Q: What does PW91 give for TiGeO4 (space group Cmmm) (at 5 GPa)?
A: The calculated smallest direct gap is 1.319 eV.

Task: estimate the PET-MAD-S 1.6 (machine-learned potential) result for Sn$_5$C$_3$Ge$_2$ (space group P3m1, trigonal).
Answer: energy of formation 0.69 eV/atom

Q: What does PBE give for LaGe$_2$TaO$_8$ (space group I-4m2, tetragonal)?
A: The shear modulus (Hill average) is 62.78 GPa, the Young's modulus (Hill average) is 167.1 GPa, the elastic constant C11 is 288.9 GPa, the elastic constant C12 is 52.44 GPa and the elastic constant C13 is 113.0 GPa.

Task: estimate the PBE+U result for Ba2VO3F (space group P4/nmm).
Answer: energy of formation -3.13 eV/atom

Q: What does PBEsol give for LaCuOSe (space group P4/nmm, tetragonal)?
A: The lattice constant a is 4.017 Å, the lattice constant c is 8.642 Å, the density is 7.084 g/cm³, the mean distance to the nearest neighbour is 2.420 Å, the shortest distance from Cu to its first shell of neighbours is 2.484 Å and the longest distance from Cu to its first shell of neighbours is 2.484 Å.
Experimentally, it has a = 4.066, c = 8.812 Å.

Task: estimate the PBEsol result for CaIrO3 (space group Cmcm) (-0.8% biaxial strain in the (001) plane).
Answer: lattice constant a 3.151 Å, lattice constant b 9.602 Å, lattice constant c 7.291 Å, density 8.440 g/cm³, mean distance to the nearest neighbour 2.059 Å and shortest distance from O to its first shell of neighbours 1.966 Å
In the lab, CaIrO3 (Cmcm) shows a = 3.147, b = 9.869, c = 7.302 Å (298 K, diffraction, on the paper's own axes).

Task: estimate the PET-MAD-S 1.6 (machine-learned potential) result for Y$_3$Ti$_3$Al$_2$C$_2$ (space group P4mm, tetragonal) (biaxial ε$_∥$ = +4.5%, (100) plane).
Answer: volume 20.0 Å³/atom

Q: What does PET-OMAD-S (machine-learned potential) give for K$_2$GaBO$_4$ (space group F-43m, cubic) (under 2.5 GPa)?
A: The volume is 13.2 Å³/atom.